{"formula": "cubic copper tantalum telluride", "sg": "#215", "xc": "r²SCAN+rVV10", "max. k_t² [%]": 0.2, "maximum longitudinal piezoelectric strain coefficient [pC/N]": 2.1, "e33,max [C/m2]": 0.11, "highest e31,f of a substrate-clamped film [C/m2]": 0.10, "g33,max [mV m/N]": 26.3, "(e31,f²/ε)_max [GPa]": 0.1}
{"formula": "ilmenite sodium metabismuthate", "sg": "#148", "xc": "r²SCANh", "ε∞": 3.76, "minimum optical phonon frequency at q = 0 [cm⁻¹]": 101, "highest zone-centre vibrational frequency including the LO shift [cm⁻¹]": 606}
{"formula": "K2ZnTe2", "sg": "Ibam", "xc": "r²SCAN+rVV10", "computed smallest valence-to-conduction band separation at the same k-point [eV]": 2.51, "measured": "band gap = 3.0 eV (powder, optical)"}
{"formula": "orthorhombic NaSrHg", "sg": "#62", "xc": "r²SCAN+rVV10", "cell volume per atom [Å³ per atom]": 32.1}